First-principles data

We ran PBE on AuInMn2 [P4/mmm, #123] and found that its volume is 17 Å³ per atom.
When N2P2Sn3 [P21/m, #11] is calculated with PBEsol, the volume is 20 Å³ per atom.
When gray antimony (Sb) (biaxial ε∥ = +2%, (0001) plane) is calculated with PBE, the volume is 32 Å³ per atom. Experiment gives unstrained Sb (R-3m) a volume of 29.99 Å³/atom (78 K, diffraction).
When HfSiO4 (hafnium orthosilicate) [Pmc21, #26] is calculated with PBE, the volume is 20 Å³ per atom. Experimentally, HfSiO4 (I41/amd) has a volume of 10.73 Å³/atom (diffraction).
When berndtite (tin(IV) sulfide) [P-3m1, #164] (biaxial ε∥ = -0.8%, (0001) plane) is calculated with MACE-MPA-0+D3(BJ) (machine-learned potential), the volume is 22 Å³ per atom.
When Al2O6SnZn [P-3m1, #164] (biaxial ε∥ = -1%, (0001) plane) is calculated with SevenNet-l3i5+D3(BJ) (machine-learned potential), the volume is 11 Å³ per atom.
When NbO5W [Amm2, #38] is calculated with PBEsol, the volume is 13 Å³ per atom.
When IrSi4Ti3 [Pm, #6] (-2.25% uniaxial deformation along [100]) is calculated with LDA, the volume is 14 Å³ per atom.
We ran PBE on PbRuO3 [R3m] and found that its volume is 13 Å³ per atom.
When ZnSiO3 (zinc metasilicate) [Imm2, #44] (biaxial ε∥ = +2%, (010) plane) is calculated with rigid-ion Morse (force field), the volume is 9 Å³ per atom. In the lab, unstrained ZnSiO3 (C2/c) shows a volume of 11.05 Å³/atom (diffraction).
We ran EAM (force field) on CsCl-type MgPd [Pm-3m] (+2% uniaxial strain along [001]) and found that its volume is 18 Å³ per atom. Measurements on unstrained MgPd (Pm-3m) find a volume of 15.19 Å³/atom (diffraction).
When Mo2N [I41/amd] (-1.2% biaxial strain in the (001) plane) is calculated with CHGNet 0.3.0 (machine-learned potential), the volume is 12 Å³ per atom. In the lab, unstrained Mo2N (I41/amd) shows a volume of 11.76 Å³/atom (diffraction).